DFT results

Task: estimate the r2SCAN result for BaPtSn3 (space group I4mm).
Answer: average volume per atom 27.1 Å^3/atom

Q: What does HSE06 give for Ca4CdCuO6 (space group C2/m, No. 12)?
A: The computed band gap is 2.59 eV.

Task: estimate the r2SCAN result for HfTaW (space group Imma).
Answer: λ_ep 0.464 and electronic MFP λ_e (T = 300 K) 3.719 nm

Q: What does PBEsol give for monoclinic Ga2S3 (space group Cc) (-1.5% uniaxial strain along [010])?
A: The average volume per atom is 21.2 Å^3/atom.
Experiment gives unstrained Ga2S3 (Cc) a volume of 21.34 Å³/atom (294 K, diffraction).

Q: What does HSEsol give for In7Sn3 (space group C2/m, No. 12)?
A: The computed band gap is 0.00 eV.

Q: What does PBEsol give for ZrTiAg (space group P4/mmm)?
A: The lowest zone-centre optic mode frequency (negative when imaginary) is 80.88 1/cm, the phonon-limited in-plane resistivity ρ_ab at 300 K is 46.59 μΩ-cm, the phonon contribution to the c-axis resistivity at 300 K is 32.67 μΩ-cm, the λ_ep is 0.436 and the electronic MFP λ_e (T = 300 K) is 4.869 nm.

Q: What does WC give for AgAlS2 (space group R-3m)?
A: The average volume per atom is 19.5 Å^3/atom.
Measurements on AgAlS2 (P3m1) find a volume of 18.14 Å³/atom (diffraction).

Task: estimate the HSE06 result for InAl4AsSb4 (space group R3m) (+1.5% uniaxial strain along [11-20], other dimensions held).
Answer: computed E_g^dir 0.464 eV

Q: What does r2SCAN give for Ba2Rh2Si3Ge3 (space group C2, No. 5) (uniaxial strain ε = -0.75% along [001])?
A: The average volume per atom is 20.3 Å^3/atom.

Task: estimate the r2SCAN result for RbKNa4H6 (space group C2/m, No. 12).
Answer: static dielectric constant 9.6

Task: estimate the r2SCAN+rVV10+SOC result for FrCsAt2 (space group P4/mmm, No. 123).
Answer: computed band gap 2.59 eV

Q: What does LDA give for Mn8B3C (space group P422, No. 89) (remark: doubtful: it includes the strain energy of another functional's geometry)?
A: The heat of formation is -0.36 eV/atom.

Task: estimate the rSCAN result for YRhTe (space group F-43m).
Answer: heat of formation -1.26 eV/atom

Task: estimate the WC result for CdIn2HfO6 (space group R3) (remark: doubtful: it includes the strain energy of another functional's geometry).
Answer: heat of formation -2.04 eV/atom

Task: estimate the PBEsol result for Na2YScSeS3 (space group Pm).
Answer: computed E_g^dir 1.643 eV

Task: estimate the r2SCAN result for CsAs (space group Cmcm, No. 63).
Answer: computed band gap 0.00 eV